Calculated properties

| Crystal | Symmetry | Case | Functional | Remark | Calculated minimum vertical band gap [eV] | measured |
|---|---|---|---|---|---|---|
| YScGa4N6 | Cm | - | GW (G0W0 from PBE) | - | 3.559 | - |
| CdS | No. 186 | fixed HgS cell | PW91 | - | 0.968 | unstrained CdS (hexagonal, P63mc): band gap 2.42 eV |
| half-Heusler TaFeSb | - | - | HSE | doubtful: the differences between the cells may be largely numerical noise or rounding | 2.445 | - |
| half-Heusler ZrNiSn | F-43m | - | AM05 | - | 0.887 | smallest direct gap 1.0 eV (half-Heusler, single crystal, optical reflectivity with Kramers-Kronig analysis) |
| SnWO5 | No. 8 | under 5 GPa pressure | PBE0@PBE | - | 4.817 | - |
| MgZnO2 | R-3m | - | GGA-PBEsol | - | 3.175 | MgZnO2 (alloy, P63mc): band gap 4.5 eV (film) |
| GeSi2O6 | No. 5 | - | GW (G0W0 from PBE) | - | 7.880 | - |
| TiGeSi2O8 | P3m1 | on the lattice of SnGeSi2O8 | GGA-PBEsol | - | 4.360 | - |
| Sr2ZrTiO6 | No. 25 | - | HSE | - | 4.431 | - |
| Ge3HfF10 | Pmmm | - | GGA-PBE | - | 3.028 | - |
| AlN | - | sheet | HSE06@PBE | - | 4.939 | - |
| InSc3O6 | R3 | -1% biaxial strain in the (0001) plane | GGA-PBEsol | - | 3.876 | - |
| ScSbTe3 | - | 2D sheet | HSE | doubtful: the k-points may have missed a band edge, or a crossing of bands | 1.613 | - |
| Cu2O | No. 224 | +3% strain along [111], no Poisson relaxation | HSE06+D3(BJ) | - | 1.982 | unstrained Cu2O (Pn-3m): band gap 2.1 eV (direct) |
| Sn2ScTaO6 | No. 225 | - | GGA-PBE | - | 1.887 | - |
| MoWSe4 | No. 187 | - | GLLB-SC | - | 1.528 | MoWSe4 (alloy, P63/mmc): smallest direct gap 1.56 eV (optical absorption at room temperature) |
| InAl2P3 | No. 119 | - | HSE06@PBE | - | 2.524 | - |
| Sr4PdO6 | R-3c | on the lattice of Ca4PdO6 | GGA-PBEsol | - | 1.624 | - |
| Cd3ZnSe4 | No. 156 | +1.5% shear deformation between [11-20] and [1-100] | GGA-PBEsol | - | 0.406 | - |
| Ge2Si | No. 12 | +1% biaxial strain parallel to (010) | HSE06@PBE | - | 0.831 | - |
| Ga3Al2BN6 | No. 156 | - | HSE06@PBE | - | 3.979 | - |
| HfZrO4 | No. 7 | +1.6% biaxial strain parallel to (001), zero out-of-plane strain | GGA-PBEsol | - | 4.065 | - |
| ilmenite-type SnMnO3 | R-3 | at 7.5 GPa | PBEsol+U | - | 1.031 | - |
| K2BiSbO6 | No. 146 | -1.5% biaxial strain parallel to (10-10) | PBE0@PBE | - | 3.694 | - |